AgLaSb (P6<sub>3</sub>/mmc, No. 194) | DFT (PBEsol) (remark: without LO-TO splitting) | highest-frequency Γ mode without LO–TO splitting 156 1/cm
CuAg<sub>2</sub>Co<sub>2</sub> (I4mm, No. 107) | PET-OMat-S (machine-learned potential) (remark: without LO-TO splitting) | highest-frequency Γ mode without LO–TO splitting 246 1/cm
MgTa2O6 (P42/mnm) | DFT (PBEsol) | average electron effective mass 1.42 m_0
Zr<sub>2</sub>GeBiTe<sub>2</sub> (P-4m2, No. 115) | M06-SX | mean density of states in a window of roughly ±0.2 eV centred on E<sub>F</sub> 0.226 states/eV per atom
In<sub>2</sub>TlRbCl<sub>4</sub> (P2/m, No. 10) | HSE12 | calculated minimum direct band gap 2.940 eV
NbS2 (R-3m), +4.5% uniaxial strain along [1-100] | r2SCAN+D3(BJ) | unit-cell edge length a 3.476 Å | c 18.00 Å | mass density 4.271 g cm⁻³ | mean nearest-neighbour distance 2.477 Å | shortest bond length from S to its first coordination sphere 2.477 Å | longest S bond length in the first coordination shell 2.500 Å [experiment: unstrained NbS2 (rhombohedral, R3m): density 4.4 g/cm³ (298 K)]
C<sub>28</sub>H<sub>22</sub>O<sub>2</sub>S<sub>4</sub> (P2<sub>1</sub>/c, No. 14) | optB88-vdW | calculated minimum direct band gap 1.269 eV
stannite-type copper zinc germanium selenide | DFT-LDA | volume 20.9 A^3/atom [experiment: volume 21.73 Å³/atom (diffraction)]
Ag7Ni3 (C2/m) | r2SCAN meta-GGA | volume 15.2 A^3/atom
AlAgSiTe<sub>2</sub>Se<sub>2</sub> (P1, No. 1) | HSE06 hybrid DFT | mass density 4.786 g cm⁻³ | mean nearest-neighbour distance 2.428 Å | unit-cell edge length a 6.897 Å | unit-cell parameter b 6.895 Å | c 13.39 Å
zirconium disilicide (Cmcm, No. 63), at 10 GPa | DFT (PBEsol) | volume 15.3 A^3/atom [experiment: ZrSi2 (Cmcm) at ambient pressure: volume 16.71 Å³/atom (diffraction)]
MgBeMn2Te4 (Cm), +1.5% uniaxial strain along [010] | r2SCAN50 | net spin moment 0.00 μB per atom
GaCuSb (I4mm, No. 107) | TASK | mean density of states in a window of roughly ±0.2 eV centred on E<sub>F</sub> 0.353 states/eV per atom | average v<sub>F</sub> 10.08 10⁵ m/s
Ag9Cu (C2/m), -1% uniaxial strain along [001] | DFT (PBEsol) | volume 16.1 A^3/atom
HfNbTaTiC4 (P-1), -2.4% biaxial strain in the (100) plane, other dimensions held | r2SCAN meta-GGA | calculated energy band gap 0.00 eV
ZrTa<sub>2</sub>Sr<sub>3</sub>O<sub>9</sub> (P-3m1, No. 164) | HSE06 hybrid DFT | mean density of states in a window of roughly ±0.4 eV centred on E<sub>F</sub> 0.185 states/eV per atom | G<sub>Hill</sub> 82.83 GPa | Young's modulus (Voigt–Reuss–Hill average) 216.8 GPa | elastic stiffness c11 293.2 GPa | elastic stiffness c12 125.2 GPa | elastic stiffness c13 149.9 GPa
InAl2GaP3Sb (Imm2) | HSE06 hybrid DFT | volume 23.7 A^3/atom
ZnRu<sub>2</sub>W (P4/mmm, No. 123), keeping the WCo<sub>2</sub>Zn lattice | PET-OMat-S (machine-learned potential) | bulk modulus 453 GPa
Pb5SnS5Se (Pm), +2% uniaxial strain along [100], other dimensions held | HSE06 hybrid DFT | calculated energy band gap 1.02 eV
CuAg (P4/mmm, No. 123), under uniaxial strain of -1.5% in the [110] direction | PET-OMat-S (machine-learned potential) | E<sub>strain</sub> 0.473 meV atom⁻¹ | uniaxial stress (tension positive) -0.588 GPa
ordered ZnS<sub>0.75</sub>Te<sub>0.25</sub> (R3m, No. 160), at 2 GPa | r2SCAN meta-GGA | calculated minimum direct band gap 0.772 eV
CF4 (C2/c), at 2 GPa | r2SCAN+D3(BJ) | unit-cell edge length a 8.018 Å | unit-cell parameter b 3.978 Å | c 7.783 Å | mass density 2.692 g cm⁻³ | mean nearest-neighbour distance 1.322 Å | shortest bond length from F to its first coordination sphere 1.322 Å [experiment: CF4 (C2/c): a = 8.435, b = 4.32, c = 8.48 Å (diffraction, on the paper's own axes)]
Al<sub>4</sub>ZnAs<sub>4</sub>S (R3m, No. 160) | optB86b-vdW | calculated minimum direct band gap 1.311 eV
CuRbCs<sub>4</sub>Sb<sub>2</sub> (R-3m, No. 166), under uniaxial strain of +2% in the [1-100] direction | HSE06 hybrid DFT | volume 45.1 A^3/atom
AlAsSSe<sub>3</sub> (P1, No. 1), under uniaxial strain of -0.8% in the [010] direction | r2SCAN meta-GGA | E<sub>strain</sub> 0.095 meV atom⁻¹ | uniaxial stress (tension positive) -0.145 GPa
InPd<sub>2</sub>Hf (P4/mmm, No. 123), under uniaxial strain of +1.5% in the [100] direction | HSE06 hybrid DFT | lowest optical phonon frequency at Γ (imaginary shown as negative) 81.59 1/cm
TiSeS4 (P2/m), -2.4% biaxial strain in the (100) plane | PET-OMAD-S+D3(BJ) (machine-learned potential) | E<sub>strain</sub> 10.88 meV atom⁻¹ | avg. in-plane stress (+ = tension) -4.123 GPa
Ir<sub>6</sub>WNb (P-3m1, No. 164) | PET-OMat-S (machine-learned potential) | volume 14.9 A^3/atom
Zr<sub>3</sub>VSe<sub>5</sub>Te<sub>3</sub> (P3m1, No. 156), keeping the VPt<sub>3</sub>Se<sub>5</sub>Te<sub>3</sub> lattice | r2SCAN+rVV10 | mean density of states in a window of roughly ±0.4 eV centred on E<sub>F</sub> 0.371 states/eV per atom | electron spin polarization in an energy window around E<sub>F</sub> 40.12 % | maximum local spin moment 1.744 μB
CuScTe<sub>2</sub> (R-3m, No. 166) | HSE06 hybrid DFT | volume 24.5 A^3/atom
HgZn<sub>5</sub>Se<sub>3</sub>Te<sub>3</sub> (P3m1, No. 156) | MN12-SX | calculated energy band gap 1.21 eV
C4H6Se2 (P21/c) | r2SCAN+D3(BJ)-ATM | volume 12.9 A^3/atom